## Ag4SnSe5, thin film exposing the (001) face, about 8 Å thick
SOGGA results
vacuum work function: 4.8 eV

## (010)-oriented TiTaNi2Si2 surface [Amm2], 7.9 Å film
MVS results
electronic density of states near the Fermi level (within about 0.2 eV): 0.638 states/eV per atom

## Al6P2As3Sb [P3m1], Ge_As center (site 3 of 3), 1 in 9
r2SCAN meta-GGA results
calculated largest eigenvalue gap in the neighborhood of the Fermi level: 0.945 eV
calculated energy separation between the highest filled and lowest empty states: 0.000 eV

## LaLuO3 [Pnma], Ti substituting for Lu, 1 in 8
HSE06 hybrid DFT results
length of lattice vector a: 5.976 Å
lattice parameter b: 8.332 Å
unit-cell parameter c: 5.784 Å
average bond length at the dopant site (6 nearest neighbors): 2.102 Å
volumetric strain based on volume per atom: -1.851 %

## Cu2GeTe3 [Cm], Be_Ge center, 1 in 5
DFT (PBEsol) results
substitutional energy: -0.5 eV

## Y2Pd4GaSn3 [P-4m2], neutral V_Y center, 30-atom cell, from the pure elements
DFT (PBEsol) results
ΔEf: 3.5 eV

## MgYAl4 [P-3m1], Sn_Mg center, 1 in 6
r2SCAN meta-GGA results
substitutional energy: 0.6 eV

## Ta4FeP [P4/mcc], W_Ta center, 1 in 16
r2SCAN meta-GGA results
length of lattice vector a: 6.063 Å
unit-cell parameter c: 5.054 Å
average bond length at the dopant site (15 nearest neighbors): 2.972 Å
volumetric strain based on volume per atom: -0.715 %

## ordered ZnS0.5Se0.5 [Cm], neutral V_S center (site 2 of 3), 36-atom cell, from the pure elements
r2SCAN meta-GGA results
ΔEf: 4.1 eV

## TiPt5P [P4/mmm], Cl_P center, 1 in 4
HSE06 hybrid DFT results
substitutional energy: 4.4 eV

## Cu2ZnSnS4 [I-4], As substituting for Zn, 1 in 4
HSE06 hybrid DFT results
calculated largest eigenvalue gap in the neighborhood of the Fermi level: 1.117 eV
calculated energy separation between the highest filled and lowest empty states: 0.000 eV

## ordered Sn0.5Ge0.5 [Pmma]
HSE06 hybrid DFT results
remark: doubtful: it includes the strain energy of another functional's geometry
E_form: 0.1 eV atom⁻¹

## Rh5Sn7 [I4mm], neutral Sn_Rh center (10-fold site), 36-atom cell
HSE06 hybrid DFT results
electronic density of states near the Fermi level (within about 0.4 eV): 0.275 states/eV per atom

## AgCuSn [I4/mmm], (100) surface, 8.2 Å film
DFT (PBEsol) results
mean nearest-neighbor separation: 2.626 Å
film thickness t from the outermost nuclear positions: 7.249 Å
shortest nearest-neighbor distance: 2.576 Å

## Cu2SiS3 [Cm], Cl substituting for S (next to 3 Cu and 1 Si), 1 in 18
r2SCAN+rVV10 results
calculated largest eigenvalue gap in the neighborhood of the Fermi level: 0.559 eV
calculated energy separation between the highest filled and lowest empty states: 0.559 eV
measured: undoped Cu2SiS3 (Cc): band gap = 2.56 eV (powder)

## Se2S [C2]
HSE06+D3(BJ) results
calculated largest eigenvalue gap in the neighborhood of the Fermi level: 2.053 eV
calculated energy separation between the highest filled and lowest empty states: 2.053 eV